{"formula": "delafossite CuInO2", "sg": "R-3m", "case": "+3.6% shear strain between [11-20] and [1-100]", "xc": "HISS", "remark": "without LO-TO splitting", "highest zone-center phonon [cm⁻¹]": 705, "measured": "unstrained CuInO2 (3-layer polytype, R-3m): highest zone-centre phonon 678 cm⁻¹ (powder, Raman)"}
{"formula": "orthorhombic PtRuMoW", "sg": "Pmmm", "case": "cell parameters taken from NbMoRuPt", "xc": "PBEsol", "electron-phonon coupling constant λ": 0.513, "electrons' mean free path at 300 K [nm]": 7.635}